First-principles data

KNa2B3O6 (space group P1, #1) by r2SCAN -> magnetic moment per atom 0.00 Bohr magnetons per atom
TiAu2 (space group I4/mmm) by r2SCAN -> volumetric mass density 14.50 g/cm³, energy relative to competing phases -61 meV atom⁻¹, cohesive energy of the solid 4.33 eV per atom, total DOS at the Fermi energy 0.41 per eV per atom
YVO4 (space group I41/amd, #141) by r2SCAN+rVV10 -> volume per atom 13.2 Å3/atom; vs lab value: volume 13.28 Å³/atom (diffraction)
Rb3TaO4 (space group Pnma) by r2SCAN+rVV10 -> enthalpy of formation -2.41 eV per atom
molybdomenite (PbSeO3) by r2SCAN+rVV10 (remark: without LO-TO splitting) -> highest Γ-point phonon frequency 793 cm⁻¹
RbTeO2F (space group Cm) by HSE06 -> theoretical bandgap 3.74 eV
Tl2SiS3 (space group P-1) by r2SCAN, averaged at 300 K -> average hole effective mass 1.17 m_0
CaTiN2 (space group P63/mmc) by r2SCAN -> volume per atom 11.5 Å3/atom; vs lab value: CaTiN2 (Pmmn): volume 13.41 Å³/atom (293 K, diffraction)
In2TiO5 (space group C2/m, #12) by optB86b-vdW -> volume per atom 13.5 Å3/atom
PbF2 (space group Fm-3m, #225) by r2SCAN -> wavenumber of the softest optical phonon 105 cm⁻¹, wavenumber span over which the real part of the dielectric function ε1 is negative, within 30 to 330 cm⁻¹ 222 cm⁻¹
AgHgScI6 (space group P312, #149) by r2SCAN+rVV10 -> enthalpy of formation -0.75 eV per atom
CuPO2F2 (space group Cmcm) by HSE06 -> theoretical direct gap Eg^dir 3.82 eV
Bi2O2Te (space group I4/mmm, #139) by rev-vdW-DF2 -> enthalpy of formation -0.98 eV per atom
CaCdPCl (space group P-3m1, #164) by r2SCAN+rVV10 -> volumetric mass density 3.73 g/cm³, energy relative to competing phases 26 meV atom⁻¹, cohesive energy of the solid 3.58 eV per atom
SnWO4 (space group C2/c) by an independent-particle absorption spectrum (r2SCAN, shifted to HSE06's gap) -> birefringence (λ = 589 nm) 0.214, RI at 589 nm 2.36, theoretical optical absorption edge minus bandgap 0.07 eV
Sc2TaMoC4 (space group P63/mmc, #194) by r2SCAN -> volume per atom 11.4 Å3/atom